Crystal  Symmetry  System  Functional  Remark  Result  observed
1T-HfSe2  P-3m1  +1.5% uniaxial strain along [1-100]  B1WC  -  calculated Eg 1.23 eV  unstrained HfSe2 (P-3m1): band gap = 1.1 eV
Ta2Si  I4/mcm, tetragonal  +1.6% strain applied along the [110] axis  r²SCAN  -  lattice parameter a 6.210 Å; c 5.021 Å; ρ 13.38 g/cm³; average distance from each atom to its closest neighbor 2.597 Å; shortest Si nearest-neighbour distance 2.511 Å; maximum first-shell Si–neighbour separation r_max 2.654 Å  unstrained Ta2Si (I4/mcm): density = 13.54 g/cm³ (X-ray); unstrained Ta2Si (tetragonal, I4/mcm): a = 6.1 Å
CsLaIn2Cl6  R3, rhombohedral  -  AM05  -  calculated min. direct gap 3.258 eV  -
Cs3Na6SbAs2O12  I222, orthorhombic  shear strain of +4.5% between the [010] and [001] directions  r²SCAN  -  calculated min. direct gap 3.498 eV  -
MnMoPtNi  Pmmm  -  MS-PBEl  doubtful: it includes the strain energy of another functional's geometry  ΔHf -0.20 eV atom⁻¹  -
MgPbBi2  P4/mmm, tetragonal  -  HSE  doubtful: it includes the strain energy of another functional's geometry  ΔHf -0.03 eV atom⁻¹  -
Na2AgTlF6  R3, rhombohedral  -  PET-MAD-S 1.6 (machine-learned potential)  -  bulk elastic modulus 42 GPa  -
MnIr2Al4  R-3m  -  PBEsol+DMFT  -  maximum long-time d-shell magnetic moment in the paramagnetic phase 3.012 Bohr magnetons; maximum instantaneous local moment of a d shell 3.248 Bohr magnetons  -